Calculated properties

Al2PtRh (P4/mmm, tetragonal) was studied in DFT (r2SCAN), where its calculated energy gap equals 0.00 eV. F5Li2Sc (Immm, orthorhombic) (at 6 GPa) was studied in rev-vdW-DF2, where its calculated energy gap equals 6.20 eV. Within hybrid DFT (HSE06), NiGa2O4 (P-3m1) (remark: doubtful) is found to have a calculated energy gap of 1.09 eV. Measurements on NiGa2O4 (alloy, Fd-3m) find a band gap of 3.8 eV (film, spectroscopic ellipsometry). Within MS-B86bl, ordered Ba0.5Sr0.5Te (P4/mmm, tetragonal) is found to have a calculated energy gap of 2.09 eV.